Within PBE0, Li6TaTe4I3 (space group R3) is found to have a volume of 32.4 Å³/atom.

As measured, LiGaO2 (orthorhombic, Pna21) has a density of 4.17 g/cm³ (single crystal). Within DFT-r2SCAN, LiGaO2 (space group Cm) is found to have a mass per unit volume of 4.24 g cm⁻³, a ΔE vs. competing phases of 27 meV/atom and a cohesive energy per atom of 4.71 eV/atom.

In the lab, MgAgSb (I-4c2) shows a thermal conductivity of 0.85 W/(m K) (300 K, less the electrons' part, fit to measured lattice thermal conductivity). Within Boltzmann equation in the hybrid HSE06, MgAgSb (space group I-4c2) (temperature: 300) (remark: k-mesh untested) is found to have an average lattice thermal conductivity at 300 K from the Boltzmann transport equation (HSE06) of 0.53 W m-1 K-1, a phonon thermal conductivity κ_ph in the direction where it is lowest, from the Boltzmann equation with HSE06 at 300 K of 0.53 W m-1 K-1 and a κ_ph anisotropy ratio (max/min, 300 K, HSE06-BTE) of 1.01.

Within DFT-r2SCAN, Ni2Be2Si (space group P3m1) is found to have a volume of 10.5 Å³/atom.

Within PBEsol, with HSE06's band energies, GaSiAsSe (space group R3m) (carriers: holes) is found to have a mobility of holes along the most favourable axis, computed using full matrix elements of 690 cm2/V·s, a basal-plane hole mobility of 140 cm2/V·s, a μ_p ∥ c (uniaxial crystal) of 690 cm2/V·s, a product of the hole mobility and the 3/2 power of the relative DOS effective mass of 110 cm2/V·s, a τ_m (holes) of 57 fs and a p-type Seebeck coefficient magnitude predicted by that model for 10¹⁸ carriers/cm³ of 360 uV/K.

InRhTeO6 (space group P42nm) (temperature: 300) was studied in DFT-r2SCAN, where its c-axis phonon thermal conductivity κ_ph at T = 300 K (Boltzmann transport equation, r²SCAN meta-GGA) equals 18.35 W m-1 K-1.

Within DFT-r2SCAN, Sc2WB6 (space group R-3m) is found to have a resistivity ρ at 300 K of 11.8 μΩ-cm.

MgSc2O4 (space group Fd-3m) was studied in DFT-r2SCAN, where its E_form equals -3.56 eV/atom.

Mg2AsI6Br (space group P-1) was studied in r²SCAN with independent particles and HSE06's gap, at long wavelengths, where its long-wavelength birefringence in the independent-particle approximation equals 0.131 and its n(0) (IPA) equals 1.93.

Within DFT-r2SCAN, Li6Cu16Si7 (space group Fm-3m) is found to have an intermediate-to-maximum principal plasma frequency ratio of 1, a solar absorptivity of a planar surface of 39 %, a visible light transmittance of a film 10 nm thick of 37 %, a Q_LSP (−ε′/ε″) at 633 nm of 0.47, a reflectance (633 nm) of 56 % and a polarization-dependent reflectance difference (633 nm) of 0 points.

Within DFT-HSE06, LaSmO2Te (space group I4mm) is found to have a volume of 21.3 Å³/atom.

ZrCuSiAs-type LaZnAsO was studied in DFT-r2SCAN, where its net magnetization equals 0.00 μB per atom.

YThAs2 (space group I41/amd) was studied in r²SCAN+rVV10, where its mass per unit volume equals 7.58 g cm⁻³, its ΔE vs. competing phases equals 9 meV/atom, its cohesive energy per atom equals 5.91 eV/atom and its DOS(E_F) equals 0.38 per eV per atom.

The (01-13) facet of Cs7Ag4 (space group P-3m1) was studied in DFT-r2SCAN, where its surface energy σ equals 0.12 J/m2.

SrCu2O3 (space group Cmmm) was studied in HSE06, on the structure from r²SCAN+U, where its ε_inf equals 4.60.

Within r²SCANh, K4TaNb3O8F8 (space group P2/c) is found to have a calculated band gap E_g of 3.82 eV.

AlSbO3 (space group R-3) was studied in DFT-r2SCAN, where its shear modulus equals 27 GPa and its Young's modulus E equals 65 GPa.

Within G0W0 from r²SCAN+U, T′-La2CuO4 (space group I4/mmm) (start: r²SCAN+U) is found to have a G0W0 band gap starting from r2SCAN+U of 2.50 eV, a minimum direct quasiparticle gap within a single spin channel (G_0W_0, r²SCAN+U starting point) of 2.88 eV, a conduction-band-edge exchange splitting Δ_ex (G₀W₀/r²SCAN+U) of 0.00 eV and a valence band edge spin splitting (G0W0 on r2SCAN+U) of 0.00 eV.

Ca3Y2C10 (space group C2/m) was studied in r²SCAN, from the optical spectrum, where its plasma frequency ω_p of the free electrons equals 3.28 eV.

Within r²SCAN+rVV10, ordered Cd0.5Zn0.5O (space group I-42d) is found to have a shear modulus of 24 GPa and a Young's modulus E of 67 GPa.

BaCu2O4 (space group Fmmm) (temperature: 300) was studied in r²SCAN+U, where its κ_L along c at 300 K (r2SCAN+U, phonon BTE) equals 31.17 W m-1 K-1.

Within Boltzmann transport with scattering in proportion to the density of states (r²SCAN's bands fitted to HSE06's, with spin-orbit coupling), KPb4LaSe6 (space group I41/amd) (temperature: 600, bands: hse06, doping: 19) is found to have an n-type Seebeck coefficient S (10¹⁹ cm⁻³, 600 K, DOS-proportional scattering) of -263 uV/K and a p-type Seebeck coefficient S (10¹⁹ cm⁻³, 600 K, DOS-proportional scattering) of 304 uV/K.

ordered TiGe0.25Si0.75 (space group P21/m) was studied in DFT-r2SCAN, where its volume equals 15.0 Å³/atom.

Cs2Pt (space group P63/mmc) was studied in DFT-r2SCAN, where its mass per unit volume equals 6.71 g cm⁻³ and its cohesive energy per atom equals 2.43 eV/atom.

RbKNaAlH2F4 (space group P42/mmc) was studied in DFT-HSE06, where its bandgap calculated with the HSE06 hybrid functional equals 7.13 eV.

Within r²SCAN+U, MnPdO4 (space group Fdd2) is found to have a K_0 of 220 GPa.

monoclinic SrBiO3 (wavelength: 580, thickness: 600, diameter: 10, bias: 0.5, gap: HSE06, bands: semilocal, shift: -0.07) was studied in HSE06, with r²SCAN's spin-orbit correction and a shift set by hand (remark: with an input set by hand), where its calculated photodiode E_g equals 1.20 eV.

Within DFT-HSE06, Y4Sb3O12(AsO4) (space group C2) is found to have a calculated band gap E_g of 4.63 eV.

YRuWO6 (space group Pna21) was studied in DFT-r2SCAN, where its volume equals 11.8 Å³/atom.

Within DFT-HSE06, MgOsB2 (space group Pnma) is found to have a calculated band gap E_g of 0.00 eV.

AuIn5S8 (space group F-43m) was studied in DFT-r2SCAN, where its K_0 equals 77 GPa.

Al25Si4 (space group I-43m) was studied in r²SCAN, from the Fermi surface, where its average Drude plasma frequency equals 5.95 eV.